DFT results

Within HSE06@PBE, Mg3CdTe4 (P-43m) is found to have a calculated smallest direct gap of 2.505 eV. When Mg3CdTe4 (alloy, F-43m) is measured, the band gap is 2.8 eV (film).
Cs2TeI6 (Fm-3m) (+1% uniaxial strain along [111]) was studied in LDA, where its energy relative to the unstrained cell equals 0.307 meV/atom and its uniaxial stress, positive in tension equals 0.265 GPa.
Within rev-vdW-DF2, Na2Co3F8 (R-3m) is found to have a volume of 13.1 Å³ per atom.
A sheet of WS2 was studied in PBE, where its electron affinity equals 3.89 eV.
Within PBEsol, Al8C4S3O (R3m) (+0.5% biaxial strain in the (0001) plane) is found to have an electron effective mass of 0.32 electron masses.
Within MACE-MPA-0 (machine-learned potential), TiTaCo6 (P4/mmm, No. 123) (+4.5% biaxial strain parallel to (100), zero out-of-plane strain) is found to have an energy relative to the unstrained cell of 62.44 meV/atom and a mean in-plane stress, positive in tension of 16.85 GPa.
Within MACE-MPA-0+D3(BJ) (machine-learned potential), BaCaSb4O12 (P-31m, No. 162) is found to have a shear modulus (Hill average) of 50.81 GPa, a Young's modulus (Hill average) of 129.8 GPa, an elastic constant C11 of 230.2 GPa, an elastic constant C12 of 100.7 GPa, an elastic constant C13 of 48.36 GPa and an elastic constant C33 of 107.0 GPa.
Within PBEsol, InGaSb2 (P3m1) (-1% biaxial strain in the (0001) plane) is found to have an energy relative to the unstrained cell of 2.037 meV/atom and a mean in-plane stress, positive in tension of -1.008 GPa.
Within PBEsol, Ge3Si3N8 (C2, No. 5) (remark: doubtful) is found to have a hole mass (harmonic mean over directions) of 1.400 m_e.
Within LDA, Al2AsP (P-4m2, No. 115) (ε = +3% along [001], all other strain components zero) is found to have a calculated band gap of 1.04 eV.
BaSnHf2O6 (Amm2, No. 38) (+1.5% [100] uniaxial strain) was studied in MACE-MPA-0+D3(BJ) (machine-learned potential), where its volume equals 14.7 Å³ per atom.
Within PBEsol, a sheet of Sn2SbPCl2 is found to have a hole mass (harmonic mean over directions) of 0.155 m_e.
Within LDA, Li2TaNbO6 (P4/mmm) is found to have a formation energy of -2.77 eV per atom.
BiSc3O6 (R3) was studied in BLYP, where its formation energy equals -3.07 eV per atom.
CdMnTi2O6 (R3, No. 146) was studied in LDA, where its largest spin moment on one atom equals 4.624 μB.
Within PBEsol, CsCu3HfSe4 (P-43m) (on the lattice of RbCu3HfSe4) is found to have a mean distance to the nearest neighbour of 2.538 Å and a mean distance from the Cs site to its 4 nearest neighbours of 2.963 Å.
Within LDA, Ge4SSe2Te (Cm) (remark: doubtful: it includes the strain energy of another functional's geometry) is found to have a formation energy of -0.18 eV per atom.
Tl2GeCl3I3 (R3m, No. 160) ((0001)-plane biaxial strain: -1.5%) was studied in rev-vdW-DF2, where its strain normal to the (0001) plane equals 0.828 %.
Within PBEsol, HfRuCoNi (F-43m, No. 216) (keeping the TiRuCoNi lattice) is found to have a density of states within about 0.2 eV of the Fermi level of 0.733 states/eV per atom, a mean Fermi velocity of 2.002 10⁵ m/s, a spin polarisation near the Fermi level of -51.01 % and a largest spin moment on one atom of 1.736 μB.
Within PBE, a sheet of Au2SO4 (remark: doubtful) is found to have a lattice constant a of 5.209 Å.
Within r2SCAN, Cd4HgTe5 (Imm2, No. 44) (+1% [100] uniaxial strain) is found to have an electron effective mass of 0.06 electron masses.
Within PBEsol, Li2BiNbO6 (R-3, No. 148) (remark: doubtful: it includes the strain energy of another functional's geometry) is found to have a formation energy of -1.96 eV per atom.
Mg6CdZnO8 (P4/mmm, No. 123) ((001)-plane biaxial strain: +0.75%) was studied in PET-MAD-S 1.6 (machine-learned potential), where its energy relative to the unstrained cell equals 1.040 meV/atom and its mean in-plane stress, positive in tension equals 2.188 GPa.
Nb5Al2C3 (R-3m, No. 166) was studied in PET-OMAD-S (machine-learned potential), where its volume equals 13.7 Å³ per atom.
KLiMn3O7 (Fmmm, No. 69) was studied in PBE+U, where its calculated gap between filled and empty bands at the mesh's k-points, which can be wider than the band gap (0 if under 0.1 eV) equals 0.81 eV.
Within PBEsol, NiCuIn3 (P3m1, No. 156) (-1% [1-100] uniaxial strain) is found to have a lattice constant a of 4.408 Å, a lattice constant c of 5.279 Å, a density of 8.658 g/cm³, a mean distance to the nearest neighbour of 2.625 Å, a shortest distance from Cu to its first shell of neighbours of 2.633 Å and a longest distance from Cu to its first shell of neighbours of 2.973 Å.
NbAg (R-3m, No. 166) was studied in PBE+rVV10L, where its density of states within about 0.2 eV of the Fermi level equals 0.900 states/eV per atom, its mean Fermi velocity equals 5.428 10⁵ m/s and its energy relative to the Cmmm structure equals 36.09 meV/atom.
ZnSnN2 (P-6m2, No. 187) was studied in PBE+D3(BJ), where its density equals 5.924 g/cm³, its mean distance to the nearest neighbour equals 1.994 Å, its lattice constant a equals 3.453 Å, its lattice constant c equals 5.757 Å and its mean distance from the Sn site to its 3 nearest neighbours equals 1.994 Å.
Within MACE-MPA-0 (machine-learned potential), AuBiS2 (P3m1) is found to have a formation energy of 0.00 eV per atom.
Mg2FeAs2O8 (P2_1/c, No. 14) was studied in PBE+U, where its volume equals 14.1 Å³ per atom.
Within PET-MAD-S 1.6 (machine-learned potential), BaLu2Hf (P-6m2, No. 187) is found to have a volume of 30.3 Å³ per atom.
Pb2ZrSnO6 (R3m, No. 160) (under 2.5 GPa pressure) was studied in HSE06@PBE, where its calculated smallest direct gap equals 4.091 eV.